First-principles data

Compound	Symmetry	Case	Theory	Remark	Result	measured
frankdicksonite (barium fluoride)	-	-	DFT-PBE	-	static dielectric constant 8.8	static permittivity = 7.33 (cubic, at 2 MHz)
orthorhombic Sn<sub>2</sub>F<sub>3</sub>I	Cmcm, No. 63	-0.5% uniaxial strain along [100]	DFT (LDA)	-	volume 20.8 Å³ per atom	unstrained Sn2F3I (Cmcm): volume = 22.97 Å³/atom (diffraction)
cubic Fe<sub>8</sub>CN	Fm-3m, No. 225	-	DFT (LDA)	doubtful: it includes the strain energy of another functional's geometry	formation energy 0.00 eV per atom	-
Ta3Mo3N4	P4mm	+1% uniaxial strain along [110], other dimensions held	DFT-PBE	-	mean distance to the nearest neighbour 2.176 Å; shortest distance from N to its first shell of neighbours 2.134 Å; longest distance from N to its first shell of neighbours 2.276 Å	-
AlB7N8	Cm	at 4 GPa	PET-OMat-S+D3(BJ) (machine-learned potential)	-	volume 8.2 Å³ per atom	-
gallium arsenide	-	-	GFN1-xTB (tight binding)	-	volume 24.1 Å³ per atom	volume = 22.59 Å³/atom (diffraction)
InGaSe2	-	sheet, on the lattice of InGaS2	DFT-PBE	doubtful	electron affinity 3.29 eV	-
orthorhombic Mo<sub>3</sub>WS<sub>8</sub>	Pmm2, No. 25	-1.6% biaxial strain in the (010) plane	HSE06@PBE	-	computed band gap 1.30 eV	-
tetragonal TaNiAl<sub>2</sub>	I4/mmm, No. 139	-	SevenNet-l3i5 (machine-learned potential)	-	elastic constant C11 135.7 GPa; elastic constant C12 173.9 GPa; elastic constant C13 94.49 GPa; elastic constant C33 201.0 GPa; elastic constant C44 28.31 GPa	-
tetragonal ZrTiN<sub>2</sub>	P4/mmm, No. 123	+0.5% uniaxial strain along [001]	DFT-r2SCAN	-	computed band gap 0.00 eV	-
NaGaSe<sub>2</sub>	-	two-dimensional crystal	DFT (LDA)	-	density of states within about 0.2 eV of the Fermi level 1.244 states/eV per atom	-
orthorhombic Ag<sub>4</sub>Cu<sub>3</sub>In<sub>3</sub>	Amm2, No. 38	at 10 GPa	PET-OMat-S (machine-learned potential)	-	volume 16.2 Å³ per atom	-